DFT results

formula, space group, method, atomic volume [Å³ per atom], lab value
titanium niobium oxide (TiNbO4), "P21/c, No. 14", MACE-MPA-0 (machine-learned potential), 11.6, -
barium palladium oxide (Ba2PdO3), "Immm, No. 71", PBE, 18.1, volume 17.39 Å³/atom (diffraction)
ordered PtGe0.5Si0.5, "Pmn21, No. 31", PBEsol, 15.5, -
indium aluminum phosphide (InAl2P3), "Imm2, No. 44", PET-OMAD-S+D3(BJ) (machine-learned potential), 21.4, -
thallium strontium iodide (TlSrI3), "Cmcm, No. 63", AM05, 41.8, -
Pb3SeTe2, "Immm, No. 71", PBEsol, 31.7, -
Al2O7Si2, "C2/c, No. 15", MACE-MPA-0 (machine-learned potential), 10.9, -
gallium aluminum arsenide (GaAl2As3), "P3m1, No. 156", PET-OMAD-S+D3(BJ) (machine-learned potential), 22.2, -
CeFeSi, P4/nmm, CHGNet 0.3.0 (machine-learned potential), 18.0, -
cadmium mercury telluride (Cd2HgTe3), "I-4m2, No. 119", PET-OMAD-S+D3(BJ) (machine-learned potential), 33.1, -
Li3PSSe3, "Cm, No. 8", PBE+D4, 21.5, -
AlAsGaSb, "Pm, No. 6", PET-MAD-S 1.6 (machine-learned potential), 25.9, -
ordered NiGe0.5Si0.5, "P21/m, No. 11", PBE, 13.1, -
AlGa2NP2, "Cm, No. 8", PBE, 17.3, -
S3Se3TiZr2, "R3, No. 146", PBE+D3(BJ), 21.9, -
MnNiAlSi, F-43m, PBE, 11.4, -
intermetallic Ta3Mo, "Fm-3m, No. 225", PET-OMAD-S (machine-learned potential), 16.9, -
rock-salt lithium chloride, "Fm-3m, No. 225", r²SCAN, 16.8, volume 17.00 Å³/atom (diffraction)
ordered Ge0.375Si0.625, "Cm, No. 8", PBEsol, 21.1, -
H4Pb2CuO4BrCl, P4mm, PBEsol, 14.9, -
Ga4AlSb3As2, Imm2, MACE-MPA-0 (machine-learned potential), 27.2, -
Ge2Si, "C2221, No. 20", PBEsol, 19.5, -
intermetallic IrPd3, "Pm-3m, No. 221", MACE-MPA-0 (machine-learned potential), 14.9, -
tin tungsten oxide (SnWO5), "Pmc21, No. 26", SevenNet-0 (machine-learned potential), 18.5, -
TaTiRu3Co3, P4mm, PBEsol, 12.7, -
Ta4CoNi, I422, PET-OMat-S (machine-learned potential), 15.6, -
palladium sulfide, "P42/mmc, No. 131", r²SCAN, 18.8, PdS (P42/m): volume 17.08 Å³/atom (diffraction)
BrCl5Cs2Sn, "I4mm, No. 107", PBEsol, 31.6, -
w-boron nitride, -, PBEsol, 5.9, BN (F-43m): volume 5.91 Å³/atom (diffraction)
Cu3VSeS3, R3m, PET-OMat-S (machine-learned potential), 20.4, -
CsPbCl3, Pnma, LDA, 30.1, CsPbCl3 (Pm-3m): volume 35.22 Å³/atom (diffraction)
nickel thallium sulfide (Ni2TlS2), "I4/mmm, No. 139", PBEsol, 17.3, volume 18.36 Å³/atom (diffraction)